{"compound": "In2GaSb3", "space_group": "Imm2", "method": "PET-MAD-S 1.6 (machine-learned potential)", "lowest zone-centre optic mode frequency (negative when imaginary) [cm⁻¹]": 48.14}
{"compound": "ScIn3Al2N6", "space_group": "Cm", "method": "PET-OMAD-S (machine-learned potential)", "lowest zone-centre optic mode frequency (negative when imaginary) [cm⁻¹]": 90.05}
{"compound": "HO", "space_group": "P41212", "method": "rev-vdW-DF2", "cell volume per atom [A^3/atom]": 7.5, "expt.": "volume 8.24 Å³/atom (diffraction)"}
{"compound": "TaW", "space_group": "P3m1", "method": "r²SCAN", "density ρ [g/cm3]": 17.36, "avg. NN distance rNN [Å]": 2.743, "a-axis length [Å]": 3.050, "c-axis lattice parameter [Å]": 13.00, "average of the 12 shortest interatomic distances from the Ta site [Å]": 2.940}